First-principles data

W3VS7Se (space group P3m1) (-2% biaxial strain in the (0001) plane) was studied in GGA-PBE, where its magnetic moment equals 0.06 μB per atom.
MnCoOS (space group Cm) (+1% [010] uniaxial strain) was studied in PBE+D2, where its highest spin magnetic moment among all atomic sites equals 3.623 μB.
Within GGA-PBEsol, Sn2GeSiO8 (space group I-4) is found to have a calculated min. direct gap of 1.632 eV.
rock-salt magnesium oxide (P = 9 GPa) was studied in rigid-ion Morse (force field), where its volume equals 9.1 Å³ per atom. Measurements on MgO (Fm-3m) at ambient pressure find a volume of 9.28 Å³/atom (77 K, diffraction).